Calculated properties

formula; symmetry; system; experiment; method; remark; magnetization M [μB/atom]
potassium manganese trichloride (KMnCl3); Pm-3m, #221; (111) biaxial strain, ε = -3%; -; SCAN+rVV10; -; 0.00
Al3Ni5; P3m1, #156; -; -; HSE; -; 0.26
PdCo; Pmma, #51; at a pressure of 20 GPa; PdCo (alloy, Fm-3m) at ambient pressure: saturation moment per atom = 1.165 μB (magnetic induction); PBEsol+SOC; -; 1.10
SnFeAg2S4; Fmm2, #42; (001) biaxial strain, ε = +1%; -; r²SCAN; -; 0.00
CrPt; P4/mmm; -; -; WC; -; 0.00
InZnNi6; P-6m2, #187; ferromagnetic (0001) planes stacked antiferromagnetically; -; r²SCAN; -; 0.30
FeGa2Al6; P-62m; spins parallel; -; DFT-LDA; -; 0.03
Al3CoW4; Cm, #8; -; -; HISS; -; 0.27
Pt3V; P6_3/mmc, #194; -; Pt3V (Cu3Au type, Pm-3m): saturation moment per atom = 0.0253 μB (atomically ordered); DFT-LDA; -; 0.00
V2GeO6; C2/m, #12; FM; -; r²SCAN; -; 0.22
Au2MnLi; Fm-3m, #225; -; -; GGA-PBEsol; -; 1.02
manganese disulphide (MnS2); P-3m1, #164; -; -; MVS; -; 1.00
NiGa2S4; C2/m; -; -; r²SCAN+D3(BJ); -; 0.00
Cu4O3; I41/amd; -2.4% biaxial strain in the (110) plane; -; GGA-PBEsol; -; 0.12
Rh2CrS4; Fd-3m, #227; -; -; LDA (VWN); -; 0.00
AlRuCaBaO6; F-43m, #216; -; -; r²SCAN+SOC; not the ground state; 0.30
Rh5Ni2; I4/mmm; at 6 GPa; -; v2-sregTM; -; 0.16
Co3BiNa4O8; R-3m, #166; -; -; PBE+U; -; 0.50
YCrPd6; P4/mmm; -; -; HSE; not the ground state; 0.44
CrRh2In; I4/mmm; -; -; MS0; -; 0.00
Mn2VGe; P4/mmm, #123; -; -; GGA-PBEsol; -; 0.24
Mo2VSn2S10; P-3m1, #164; -; -; HSE; -; 0.09
CrNb3ZrN5; Imm2, #44; -; -; PBEsol+SOC; -; 0.15
Al4PtNiCo4Ir2Ti4; I-42m, #121; +2% uniaxial strain parallel to [001]; -; BEEF-vdW; -; 0.25